Calculated properties

According to DFT-PBEsol, the (110) surface of Ta5Rh4Pt (P4/mmm) (4.0 Å film) has a mean density of states in a window of roughly ±0.2 eV centred on EF of 0.976 states/eV per atom.
According to r²SCAN+rVV10, germanium dioxide (Pna21) has a mean atomic volume of 14.7 Å^3/atom. Experiment gives GeO2 (P42/mnm) a volume of 9.20 Å³/atom (diffraction).